DFT results

Crystal  Space group  System  measured  Theory  Atomic volume [Å^3/atom]
CdMgSe2  R3m, #160  (10-10) in-plane biaxial strain of +0.5%  -  GGA-PBE  28
2H-SiC  P63mc  -0.5% biaxial strain in the (0001) plane  unstrained SiC (P63mc): volume 10.34 Å³/atom (diffraction)  Tersoff (force field)  10
MgCdZnO3  Cm  at 8 GPa  -  PET-OMat-S (machine-learned potential)  13
lanthanum scandium oxide  R-3c, #167  -  LaScO3 (Pnma): volume 13.31 Å³/atom (diffraction)  PET-MAD-S 1.6 (machine-learned potential)  13